Within r²SCAN with spin–orbit coupling, C₁₆H₁₆BeN₂O₃ [P-1, #2] is found to have a hole-band spin splitting of 0.00 meV, a valence-band spin-splitting strength αv of 0.00 eV Å, a spin-splitting energy ΔE (CB) of 0.00 meV and a spin-splitting strength α in the conduction band of 0.00 eV Å.
Ge2 Ir1 Tb1 [Immm, #71] was studied in r²SCAN, where its average interband dielectric loss factor ε″ over the 800–2500 nm band equals 24.
NaV2Cl8 [C2/m] was studied in r²SCAN+U+rVV10, where its magnetic moment equals 0.27 μ_B/atom.
Within r²SCAN, HoCrO4F [C2/m] is found to have a shortest Cr–O distance of 1.61 Å and a shortest Ho–F distance of 2.16 Å.
Within r²SCAN, silica [C222, #21] is found to have a Si 3p orbital occupancy per atom of 0.9, an occupied Si 3p band center relative to the valence band maximum of -4.45 eV, an O 2p orbital occupancy per atom of 5.2 and an occupied O 2p band center relative to the valence band maximum of -2.58 eV.
Within r²SCAN+rVV10, Cs3NdAc2Te6 [C2/m] is found to have a V/N of 44.1 Å^3/atom.
In1 N1 Zr3 [C2/m, #12] was studied in r²SCAN, where its average interband dielectric loss factor ε″ over the 800–2500 nm band equals 35.
Al1 B2 Fe2 [P4/mbm, #127] was studied in r²SCAN, where its shear elastic modulus equals 174 GPa, its elastic modulus equals 425 GPa, its negative ratio of transverse to axial strain equals 0.22, its crystal density equals 6.05 g/cm3, its bulk modulus B equals 255 GPa and its universal anisotropy index A^U equals 0.02. As measured, Al1 B2 Fe2 (Cmmm) has a shear modulus of 107.7 GPa (298 K, mechanical resonance), a Young's modulus of 264.5 GPa (298 K, mechanical resonance), a Poisson's ratio of 0.23 (polycrystal, 298 K, resonance) and a bulk modulus of 162.4 GPa (298 K, mechanical resonance).